1. O3PbSn in R-3: r²SCAN+rVV10 a-axis lattice thermal conductivity at 300 K (r2SCAN, phonon BTE) 11.84 W/m·K, b-axis lattice thermal conductivity at 300 K from the Boltzmann transport equation with r2SCAN 11.84 W/m·K, c-axis lattice thermal conductivity at 300 K from the Boltzmann transport equation with r2SCAN 1.99 W/m·K, MFP below which phonons contribute 50% of κ_lat at 300 K (r²SCAN, BTE) 70.4 nm, isotropic average of the lattice thermal conductivity tensor at 300 K without isotopic disorder (phonon Boltzmann equation, r2SCAN meta-GGA) 8.61 W/m·K, four-phonon scattering rate of heat-carrying phonons normalized to their total rate at 300 K (Boltzmann equation, r2SCAN functional) 3.7 %
2. Ba2GaGeN in P2_1/m: r²SCAN+rVV10 a-axis lattice thermal conductivity at 300 K (r2SCAN, phonon BTE) 2.30 W/m·K, b-axis lattice thermal conductivity at 300 K from the Boltzmann transport equation with r2SCAN 3.86 W/m·K, c-axis lattice thermal conductivity at 300 K from the Boltzmann transport equation with r2SCAN 2.03 W/m·K, MFP below which phonons contribute 50% of κ_lat at 300 K (r²SCAN, BTE) 33.8 nm, isotropic average of the lattice thermal conductivity tensor at 300 K without isotopic disorder (phonon Boltzmann equation, r2SCAN meta-GGA) 2.81 W/m·K, four-phonon scattering rate of heat-carrying phonons normalized to their total rate at 300 K (Boltzmann equation, r2SCAN functional) 7.7 %
3. O16P3VZn6 in P1: r2SCAN a-axis lattice thermal conductivity at 300 K (r2SCAN, phonon BTE) 2.61 W/m·K, b-axis lattice thermal conductivity at 300 K from the Boltzmann transport equation with r2SCAN 1.91 W/m·K, c-axis lattice thermal conductivity at 300 K from the Boltzmann transport equation with r2SCAN 2.06 W/m·K, MFP below which phonons contribute 50% of κ_lat at 300 K (r²SCAN, BTE) 41.5 nm, isotropic average of the lattice thermal conductivity tensor at 300 K without isotopic disorder (phonon Boltzmann equation, r2SCAN meta-GGA) 2.18 W/m·K, four-phonon scattering rate of heat-carrying phonons normalized to their total rate at 300 K (Boltzmann equation, r2SCAN functional) 23.5 %
4. BBa3O3Sb in P6_3/mmc: r2SCAN a-axis lattice thermal conductivity at 300 K (r2SCAN, phonon BTE) 1.91 W/m·K, b-axis lattice thermal conductivity at 300 K from the Boltzmann transport equation with r2SCAN 1.91 W/m·K, c-axis lattice thermal conductivity at 300 K from the Boltzmann transport equation with r2SCAN 1.67 W/m·K, MFP below which phonons contribute 50% of κ_lat at 300 K (r²SCAN, BTE) 24.7 nm, isotropic average of the lattice thermal conductivity tensor at 300 K without isotopic disorder (phonon Boltzmann equation, r2SCAN meta-GGA) 1.86 W/m·K, four-phonon scattering rate of heat-carrying phonons normalized to their total rate at 300 K (Boltzmann equation, r2SCAN functional) 9.6 %
5. AlCdInS4 in I-4: r²SCAN+rVV10 a-axis lattice thermal conductivity at 300 K (r2SCAN, phonon BTE) 5.83 W/m·K, b-axis lattice thermal conductivity at 300 K from the Boltzmann transport equation with r2SCAN 5.83 W/m·K, c-axis lattice thermal conductivity at 300 K from the Boltzmann transport equation with r2SCAN 6.69 W/m·K, MFP below which phonons contribute 50% of κ_lat at 300 K (r²SCAN, BTE) 122.3 nm, isotropic average of the lattice thermal conductivity tensor at 300 K without isotopic disorder (phonon Boltzmann equation, r2SCAN meta-GGA) 6.20 W/m·K, four-phonon scattering rate of heat-carrying phonons normalized to their total rate at 300 K (Boltzmann equation, r2SCAN functional) 12.7 %
6. Be3Se4Zn in R3m: r2SCAN a-axis lattice thermal conductivity at 300 K (r2SCAN, phonon BTE) 31.80 W/m·K, b-axis lattice thermal conductivity at 300 K from the Boltzmann transport equation with r2SCAN 31.80 W/m·K, c-axis lattice thermal conductivity at 300 K from the Boltzmann transport equation with r2SCAN 18.05 W/m·K, MFP below which phonons contribute 50% of κ_lat at 300 K (r²SCAN, BTE) 99.5 nm, isotropic average of the lattice thermal conductivity tensor at 300 K without isotopic disorder (phonon Boltzmann equation, r2SCAN meta-GGA) 32.14 W/m·K, four-phonon scattering rate of heat-carrying phonons normalized to their total rate at 300 K (Boltzmann equation, r2SCAN functional) 9.0 %
7. HgZn3S4 in Pmn21: r2SCAN a-axis lattice thermal conductivity at 300 K (r2SCAN, phonon BTE) 4.58 W/m·K, b-axis lattice thermal conductivity at 300 K from the Boltzmann transport equation with r2SCAN 3.72 W/m·K, c-axis lattice thermal conductivity at 300 K from the Boltzmann transport equation with r2SCAN 4.45 W/m·K, MFP below which phonons contribute 50% of κ_lat at 300 K (r²SCAN, BTE) 126.6 nm, isotropic average of the lattice thermal conductivity tensor at 300 K without isotopic disorder (phonon Boltzmann equation, r2SCAN meta-GGA) 4.34 W/m·K, four-phonon scattering rate of heat-carrying phonons normalized to their total rate at 300 K (Boltzmann equation, r2SCAN functional) 20.4 %
8. BaBi2O4 in C2/m: r²SCAN+rVV10 a-axis lattice thermal conductivity at 300 K (r2SCAN, phonon BTE) 0.93 W/m·K, b-axis lattice thermal conductivity at 300 K from the Boltzmann transport equation with r2SCAN 5.07 W/m·K, c-axis lattice thermal conductivity at 300 K from the Boltzmann transport equation with r2SCAN 1.31 W/m·K, MFP below which phonons contribute 50% of κ_lat at 300 K (r²SCAN, BTE) 10.2 nm, isotropic average of the lattice thermal conductivity tensor at 300 K without isotopic disorder (phonon Boltzmann equation, r2SCAN meta-GGA) 2.44 W/m·K, four-phonon scattering rate of heat-carrying phonons normalized to their total rate at 300 K (Boltzmann equation, r2SCAN functional) 8.5 %
9. chalcopyrite P2SnZn: r2SCAN a-axis lattice thermal conductivity at 300 K (r2SCAN, phonon BTE) 37.97 W/m·K, b-axis lattice thermal conductivity at 300 K from the Boltzmann transport equation with r2SCAN 37.97 W/m·K, c-axis lattice thermal conductivity at 300 K from the Boltzmann transport equation with r2SCAN 38.88 W/m·K, MFP below which phonons contribute 50% of κ_lat at 300 K (r²SCAN, BTE) 411.2 nm, isotropic average of the lattice thermal conductivity tensor at 300 K without isotopic disorder (phonon Boltzmann equation, r2SCAN meta-GGA) 43.74 W/m·K, four-phonon scattering rate of heat-carrying phonons normalized to their total rate at 300 K (Boltzmann equation, r2SCAN functional) 14.2 % [measured: thermal conductivity 4.2 W/(m K) (polycrystal, 300 K, flash thermal diffusivity)]
10. O6Sc2Te in P321: r2SCAN a-axis lattice thermal conductivity at 300 K (r2SCAN, phonon BTE) 6.92 W/m·K, b-axis lattice thermal conductivity at 300 K from the Boltzmann transport equation with r2SCAN 6.92 W/m·K, c-axis lattice thermal conductivity at 300 K from the Boltzmann transport equation with r2SCAN 7.89 W/m·K, MFP below which phonons contribute 50% of κ_lat at 300 K (r²SCAN, BTE) 63.1 nm, isotropic average of the lattice thermal conductivity tensor at 300 K without isotopic disorder (phonon Boltzmann equation, r2SCAN meta-GGA) 7.32 W/m·K, four-phonon scattering rate of heat-carrying phonons normalized to their total rate at 300 K (Boltzmann equation, r2SCAN functional) 2.1 %
11. BeCu2GeS4 in I-42m: r2SCAN a-axis lattice thermal conductivity at 300 K (r2SCAN, phonon BTE) 9.55 W/m·K, b-axis lattice thermal conductivity at 300 K from the Boltzmann transport equation with r2SCAN 9.55 W/m·K, c-axis lattice thermal conductivity at 300 K from the Boltzmann transport equation with r2SCAN 8.74 W/m·K, MFP below which phonons contribute 50% of κ_lat at 300 K (r²SCAN, BTE) 128.5 nm, isotropic average of the lattice thermal conductivity tensor at 300 K without isotopic disorder (phonon Boltzmann equation, r2SCAN meta-GGA) 9.41 W/m·K, four-phonon scattering rate of heat-carrying phonons normalized to their total rate at 300 K (Boltzmann equation, r2SCAN functional) 10.7 %
12. Al2Cu2SeTe3 in C2: r2SCAN a-axis lattice thermal conductivity at 300 K (r2SCAN, phonon BTE) 8.04 W/m·K, b-axis lattice thermal conductivity at 300 K from the Boltzmann transport equation with r2SCAN 7.07 W/m·K, c-axis lattice thermal conductivity at 300 K from the Boltzmann transport equation with r2SCAN 7.88 W/m·K, MFP below which phonons contribute 50% of κ_lat at 300 K (r²SCAN, BTE) 155.9 nm, isotropic average of the lattice thermal conductivity tensor at 300 K without isotopic disorder (phonon Boltzmann equation, r2SCAN meta-GGA) 7.81 W/m·K, four-phonon scattering rate of heat-carrying phonons normalized to their total rate at 300 K (Boltzmann equation, r2SCAN functional) 13.4 %
13. Mg6S5Se in C2/m: r2SCAN a-axis lattice thermal conductivity at 300 K (r2SCAN, phonon BTE) 6.44 W/m·K, b-axis lattice thermal conductivity at 300 K from the Boltzmann transport equation with r2SCAN 6.07 W/m·K, c-axis lattice thermal conductivity at 300 K from the Boltzmann transport equation with r2SCAN 6.49 W/m·K, MFP below which phonons contribute 50% of κ_lat at 300 K (r²SCAN, BTE) 41.4 nm, isotropic average of the lattice thermal conductivity tensor at 300 K without isotopic disorder (phonon Boltzmann equation, r2SCAN meta-GGA) 6.39 W/m·K, four-phonon scattering rate of heat-carrying phonons normalized to their total rate at 300 K (Boltzmann equation, r2SCAN functional) 10.6 %
14. Co4Ga11Zn in P2/m: r2SCAN (remark: without scattering by electrons; metallic, and in good metals electrons carry most of the heat; the lattice part leaves out scattering by electrons, so may be too high) a-axis lattice thermal conductivity at 300 K (r2SCAN, phonon BTE) 2.52 W/m·K, b-axis lattice thermal conductivity at 300 K from the Boltzmann transport equation with r2SCAN 1.73 W/m·K, c-axis lattice thermal conductivity at 300 K from the Boltzmann transport equation with r2SCAN 2.42 W/m·K, isotropic average of the lattice thermal conductivity tensor at 300 K without isotopic disorder (phonon Boltzmann equation, r2SCAN meta-GGA) 2.23 W/m·K, largest principal value of the r2SCAN BTE lattice thermal conductivity tensor at 300 K 2.55 W/m·K
15. Ba3OSb3Ta in Pnma: r²SCAN+rVV10 a-axis lattice thermal conductivity at 300 K (r2SCAN, phonon BTE) 2.38 W/m·K, b-axis lattice thermal conductivity at 300 K from the Boltzmann transport equation with r2SCAN 1.80 W/m·K, c-axis lattice thermal conductivity at 300 K from the Boltzmann transport equation with r2SCAN 0.94 W/m·K, MFP below which phonons contribute 50% of κ_lat at 300 K (r²SCAN, BTE) 20.0 nm, isotropic average of the lattice thermal conductivity tensor at 300 K without isotopic disorder (phonon Boltzmann equation, r2SCAN meta-GGA) 1.73 W/m·K, four-phonon scattering rate of heat-carrying phonons normalized to their total rate at 300 K (Boltzmann equation, r2SCAN functional) 6.0 %
16. AlAsGe in R3m: r2SCAN a-axis lattice thermal conductivity at 300 K (r2SCAN, phonon BTE) 53.39 W/m·K, b-axis lattice thermal conductivity at 300 K from the Boltzmann transport equation with r2SCAN 53.39 W/m·K, c-axis lattice thermal conductivity at 300 K from the Boltzmann transport equation with r2SCAN 32.42 W/m·K, MFP below which phonons contribute 50% of κ_lat at 300 K (r²SCAN, BTE) 212.3 nm, isotropic average of the lattice thermal conductivity tensor at 300 K without isotopic disorder (phonon Boltzmann equation, r2SCAN meta-GGA) 49.64 W/m·K, four-phonon scattering rate of heat-carrying phonons normalized to their total rate at 300 K (Boltzmann equation, r2SCAN functional) 10.2 %
17. As2BaO12W2 in P2_1/c: r2SCAN a-axis lattice thermal conductivity at 300 K (r2SCAN, phonon BTE) 3.27 W/m·K, b-axis lattice thermal conductivity at 300 K from the Boltzmann transport equation with r2SCAN 1.59 W/m·K, c-axis lattice thermal conductivity at 300 K from the Boltzmann transport equation with r2SCAN 2.00 W/m·K, MFP below which phonons contribute 50% of κ_lat at 300 K (r²SCAN, BTE) 15.4 nm, isotropic average of the lattice thermal conductivity tensor at 300 K without isotopic disorder (phonon Boltzmann equation, r2SCAN meta-GGA) 2.28 W/m·K, four-phonon scattering rate of heat-carrying phonons normalized to their total rate at 300 K (Boltzmann equation, r2SCAN functional) 11.8 %
18. Ge2Mg6Si in Immm: r2SCAN a-axis lattice thermal conductivity at 300 K (r2SCAN, phonon BTE) 7.11 W/m·K, b-axis lattice thermal conductivity at 300 K from the Boltzmann transport equation with r2SCAN 6.81 W/m·K, c-axis lattice thermal conductivity at 300 K from the Boltzmann transport equation with r2SCAN 6.04 W/m·K, MFP below which phonons contribute 50% of κ_lat at 300 K (r²SCAN, BTE) 27.6 nm, isotropic average of the lattice thermal conductivity tensor at 300 K without isotopic disorder (phonon Boltzmann equation, r2SCAN meta-GGA) 6.97 W/m·K, four-phonon scattering rate of heat-carrying phonons normalized to their total rate at 300 K (Boltzmann equation, r2SCAN functional) 5.5 %
19. AlNO2Zn2 in Cmc2_1: r2SCAN a-axis lattice thermal conductivity at 300 K (r2SCAN, phonon BTE) 23.57 W/m·K, b-axis lattice thermal conductivity at 300 K from the Boltzmann transport equation with r2SCAN 26.60 W/m·K, c-axis lattice thermal conductivity at 300 K from the Boltzmann transport equation with r2SCAN 26.43 W/m·K, MFP below which phonons contribute 50% of κ_lat at 300 K (r²SCAN, BTE) 233.9 nm, isotropic average of the lattice thermal conductivity tensor at 300 K without isotopic disorder (phonon Boltzmann equation, r2SCAN meta-GGA) 26.85 W/m·K, four-phonon scattering rate of heat-carrying phonons normalized to their total rate at 300 K (Boltzmann equation, r2SCAN functional) 6.0 %
20. monoclinic Ga2S3 in Cc: r2SCAN a-axis lattice thermal conductivity at 300 K (r2SCAN, phonon BTE) 7.95 W/m·K, b-axis lattice thermal conductivity at 300 K from the Boltzmann transport equation with r2SCAN 6.38 W/m·K, c-axis lattice thermal conductivity at 300 K from the Boltzmann transport equation with r2SCAN 10.74 W/m·K, MFP below which phonons contribute 50% of κ_lat at 300 K (r²SCAN, BTE) 99.9 nm, isotropic average of the lattice thermal conductivity tensor at 300 K without isotopic disorder (phonon Boltzmann equation, r2SCAN meta-GGA) 8.04 W/m·K, four-phonon scattering rate of heat-carrying phonons normalized to their total rate at 300 K (Boltzmann equation, r2SCAN functional) 11.0 %
21. KLaTe2 in R-3m: r2SCAN a-axis lattice thermal conductivity at 300 K (r2SCAN, phonon BTE) 3.22 W/m·K, b-axis lattice thermal conductivity at 300 K from the Boltzmann transport equation with r2SCAN 3.22 W/m·K, c-axis lattice thermal conductivity at 300 K from the Boltzmann transport equation with r2SCAN 1.42 W/m·K, MFP below which phonons contribute 50% of κ_lat at 300 K (r²SCAN, BTE) 21.3 nm, isotropic average of the lattice thermal conductivity tensor at 300 K without isotopic disorder (phonon Boltzmann equation, r2SCAN meta-GGA) 2.66 W/m·K, four-phonon scattering rate of heat-carrying phonons normalized to their total rate at 300 K (Boltzmann equation, r2SCAN functional) 14.3 %
22. Hf3N6W in Cmc2_1: r2SCAN a-axis lattice thermal conductivity at 300 K (r2SCAN, phonon BTE) 6.47 W/m·K, b-axis lattice thermal conductivity at 300 K from the Boltzmann transport equation with r2SCAN 4.13 W/m·K, c-axis lattice thermal conductivity at 300 K from the Boltzmann transport equation with r2SCAN 7.20 W/m·K, MFP below which phonons contribute 50% of κ_lat at 300 K (r²SCAN, BTE) 40.2 nm, isotropic average of the lattice thermal conductivity tensor at 300 K without isotopic disorder (phonon Boltzmann equation, r2SCAN meta-GGA) 5.95 W/m·K, four-phonon scattering rate of heat-carrying phonons normalized to their total rate at 300 K (Boltzmann equation, r2SCAN functional) 4.2 %
23. ordered Ga0.2Al0.8Sb in Imm2: r²SCAN+rVV10 a-axis lattice thermal conductivity at 300 K (r2SCAN, phonon BTE) 41.83 W/m·K, b-axis lattice thermal conductivity at 300 K from the Boltzmann transport equation with r2SCAN 32.62 W/m·K, c-axis lattice thermal conductivity at 300 K from the Boltzmann transport equation with r2SCAN 36.63 W/m·K, MFP below which phonons contribute 50% of κ_lat at 300 K (r²SCAN, BTE) 757.1 nm, isotropic average of the lattice thermal conductivity tensor at 300 K without isotopic disorder (phonon Boltzmann equation, r2SCAN meta-GGA) 37.75 W/m·K, four-phonon scattering rate of heat-carrying phonons normalized to their total rate at 300 K (Boltzmann equation, r2SCAN functional) 16.5 %
24. F9Li4V2 in P-3c1: r2SCAN (remark: without scattering by spins) a-axis lattice thermal conductivity at 300 K (r2SCAN, phonon BTE) 2.65 W/m·K, b-axis lattice thermal conductivity at 300 K from the Boltzmann transport equation with r2SCAN 2.65 W/m·K, c-axis lattice thermal conductivity at 300 K from the Boltzmann transport equation with r2SCAN 2.92 W/m·K, isotropic average of the lattice thermal conductivity tensor at 300 K without isotopic disorder (phonon Boltzmann equation, r2SCAN meta-GGA) 2.77 W/m·K, largest principal value of the r2SCAN BTE lattice thermal conductivity tensor at 300 K 2.92 W/m·K
25. Be2Ge2PSb3 in C2: r2SCAN a-axis lattice thermal conductivity at 300 K (r2SCAN, phonon BTE) 27.64 W/m·K, b-axis lattice thermal conductivity at 300 K from the Boltzmann transport equation with r2SCAN 28.38 W/m·K, c-axis lattice thermal conductivity at 300 K from the Boltzmann transport equation with r2SCAN 29.73 W/m·K, MFP below which phonons contribute 50% of κ_lat at 300 K (r²SCAN, BTE) 364.0 nm, isotropic average of the lattice thermal conductivity tensor at 300 K without isotopic disorder (phonon Boltzmann equation, r2SCAN meta-GGA) 29.75 W/m·K, 4-phonon to total scattering rate ratio τ_4ph⁻¹/τ_tot⁻¹ for heat-carrying modes at 300 K (r2SCAN) 6.95 %
26. Ce3O6V in R-3: r2SCAN (remark: without scattering by electrons or spins) a-axis lattice thermal conductivity at 300 K (r2SCAN, phonon BTE) 5.66 W/m·K, b-axis lattice thermal conductivity at 300 K from the Boltzmann transport equation with r2SCAN 5.66 W/m·K, c-axis lattice thermal conductivity at 300 K from the Boltzmann transport equation with r2SCAN 4.20 W/m·K, isotropic average of the lattice thermal conductivity tensor at 300 K without isotopic disorder (phonon Boltzmann equation, r2SCAN meta-GGA) 5.18 W/m·K, largest principal value of the r2SCAN BTE lattice thermal conductivity tensor at 300 K 5.66 W/m·K
27. O6Sn2Zr in P-31m: r2SCAN a-axis lattice thermal conductivity at 300 K (r2SCAN, phonon BTE) 17.68 W/m·K, b-axis lattice thermal conductivity at 300 K from the Boltzmann transport equation with r2SCAN 17.68 W/m·K, c-axis lattice thermal conductivity at 300 K from the Boltzmann transport equation with r2SCAN 15.59 W/m·K, MFP below which phonons contribute 50% of κ_lat at 300 K (r²SCAN, BTE) 76.2 nm, isotropic average of the lattice thermal conductivity tensor at 300 K without isotopic disorder (phonon Boltzmann equation, r2SCAN meta-GGA) 17.45 W/m·K, four-phonon scattering rate of heat-carrying phonons normalized to their total rate at 300 K (Boltzmann equation, r2SCAN functional) 2.4 %
28. Cu2HfSe3 in C2/m: r2SCAN a-axis lattice thermal conductivity at 300 K (r2SCAN, phonon BTE) 1.30 W/m·K, b-axis lattice thermal conductivity at 300 K from the Boltzmann transport equation with r2SCAN 1.73 W/m·K, c-axis lattice thermal conductivity at 300 K from the Boltzmann transport equation with r2SCAN 0.92 W/m·K, MFP below which phonons contribute 50% of κ_lat at 300 K (r²SCAN, BTE) 36.0 nm, isotropic average of the lattice thermal conductivity tensor at 300 K without isotopic disorder (phonon Boltzmann equation, r2SCAN meta-GGA) 1.34 W/m·K, four-phonon scattering rate of heat-carrying phonons normalized to their total rate at 300 K (Boltzmann equation, r2SCAN functional) 20.0 %
29. Ca2CdHgSe4 in I-42m: r²SCAN+rVV10 a-axis lattice thermal conductivity at 300 K (r2SCAN, phonon BTE) 0.97 W/m·K, b-axis lattice thermal conductivity at 300 K from the Boltzmann transport equation with r2SCAN 0.97 W/m·K, c-axis lattice thermal conductivity at 300 K from the Boltzmann transport equation with r2SCAN 0.50 W/m·K, MFP below which phonons contribute 50% of κ_lat at 300 K (r²SCAN, BTE) 5.4 nm, isotropic average of the lattice thermal conductivity tensor at 300 K without isotopic disorder (phonon Boltzmann equation, r2SCAN meta-GGA) 0.81 W/m·K, four-phonon scattering rate of heat-carrying phonons normalized to their total rate at 300 K (Boltzmann equation, r2SCAN functional) 29.0 %
30. AlCu2InS2Se2 in P1: r²SCAN+rVV10 a-axis lattice thermal conductivity at 300 K (r2SCAN, phonon BTE) 5.33 W/m·K, b-axis lattice thermal conductivity at 300 K from the Boltzmann transport equation with r2SCAN 5.32 W/m·K, c-axis lattice thermal conductivity at 300 K from the Boltzmann transport equation with r2SCAN 5.54 W/m·K, MFP below which phonons contribute 50% of κ_lat at 300 K (r²SCAN, BTE) 158.5 nm, isotropic average of the lattice thermal conductivity tensor at 300 K without isotopic disorder (phonon Boltzmann equation, r2SCAN meta-GGA) 5.41 W/m·K, four-phonon scattering rate of heat-carrying phonons normalized to their total rate at 300 K (Boltzmann equation, r2SCAN functional) 13.0 %
31. CsErTe3Zn in Cmcm: r²SCAN+rVV10 a-axis lattice thermal conductivity at 300 K (r2SCAN, phonon BTE) 1.90 W/m·K, b-axis lattice thermal conductivity at 300 K from the Boltzmann transport equation with r2SCAN 0.48 W/m·K, c-axis lattice thermal conductivity at 300 K from the Boltzmann transport equation with r2SCAN 1.18 W/m·K, MFP below which phonons contribute 50% of κ_lat at 300 K (r²SCAN, BTE) 16.5 nm, isotropic average of the lattice thermal conductivity tensor at 300 K without isotopic disorder (phonon Boltzmann equation, r2SCAN meta-GGA) 1.20 W/m·K, four-phonon scattering rate of heat-carrying phonons normalized to their total rate at 300 K (Boltzmann equation, r2SCAN functional) 11.1 %
32. InNaO2 in R-3m: r2SCAN a-axis lattice thermal conductivity at 300 K (r2SCAN, phonon BTE) 14.12 W/m·K, b-axis lattice thermal conductivity at 300 K from the Boltzmann transport equation with r2SCAN 14.12 W/m·K, c-axis lattice thermal conductivity at 300 K from the Boltzmann transport equation with r2SCAN 5.37 W/m·K, MFP below which phonons contribute 50% of κ_lat at 300 K (r²SCAN, BTE) 29.7 nm, isotropic average of the lattice thermal conductivity tensor at 300 K without isotopic disorder (phonon Boltzmann equation, r2SCAN meta-GGA) 11.21 W/m·K, four-phonon scattering rate of heat-carrying phonons normalized to their total rate at 300 K (Boltzmann equation, r2SCAN functional) 7.4 %